DFT results

C₂H₆N₄Se₂ [#14] (at 1.5 GPa) was studied in r2SCAN+D3(BJ)-ATM, where its atomic volume equals 10.6 A^3/atom.

NaIn₂Cl₃ (sodium indium chloride) [#71] was studied in DFT (PBEsol), where its lowest optical phonon frequency at Γ (imaginary shown as negative) equals -43.90 1/cm, its mean high-frequency relative permittivity equals 4.989 and its isotropically averaged refractive index n(λ → ∞) equals 2.233.

Au₃GeS₄ [#31] was studied in r2SCAN meta-GGA, where its theoretical density equals 7.622 g/cm3, its average distance from each atom to its closest neighbor equals 2.276 Å, its lattice parameter along the a axis equals 7.728 Å, its unit-cell edge length b equals 6.493 Å, its unit cell dimension c equals 6.876 Å and its average distance from the Au site to its 4 nearest neighbors equals 2.543 Å.

C₁₄H₂₄N₂NiO₁₅P₄ [#15] (+2% biaxial strain in the (001) plane, other dimensions held) was studied in rVV10, where its largest local magnetic moment (spin contribution) equals 1.593 μB.

Within r2SCAN meta-GGA, the Mg-Pd-In compound Mg₅PdIn₂ [#139] is found to have a lattice parameter along the a axis of 6.207 Å, a unit cell dimension c of 8.356 Å, a theoretical density of 4.721 g/cm3, an average distance from each atom to its closest neighbor of 3.030 Å, a shortest bond length from Mg to its first coordination sphere of 3.030 Å and a longest Mg bond length in the first coordination shell of 3.103 Å.

Within DFT-LDA, the Ba-Al compound BaAl₄ [#139] (+1.5% biaxial strain in the (001) plane, other dimensions held) is found to have a DOS near EF (about ±0.2 eV) of 0.305 states/eV per atom.

Within HSEsol, SnMg₄Te₄Se [#8] is found to have a calculated direct band gap of 2.098 eV.

the Ti-Al compound TiAl₂ [#63] was studied in HSEsol, where its DOS near EF (about ±0.2 eV) equals 0.500 states/eV per atom.

the Pt-Ir-Cu-Al compound PtIrCu₂Al₆ [#156] was studied in rSCAN (remark: doubtful: it includes the strain energy of another functional's geometry), where its ΔHf equals -0.65 eV/atom.

the Mn-Fe-Pb compound Mn₂FePb [#123] was studied in rMS-RPBEl, where its ΔHf equals 0.28 eV/atom.

Ba₂BiTaO₆ (barium bismuth tantalum oxide) [#12] (+1.5% biaxial strain in the (010) plane) was studied in CAM-B3LYP, where its calculated energy band gap equals 6.41 eV. Experiment gives Ba2BiTaO6 (R-3) a band gap of 3.2 eV (film, 40 nm, optical absorption).

Within r2SCAN meta-GGA, Ba₂LaBiO₆ (barium lanthanum bismuth oxide) [#148] is found to have a lowest optical phonon frequency at Γ (imaginary shown as negative) of 29.94 1/cm.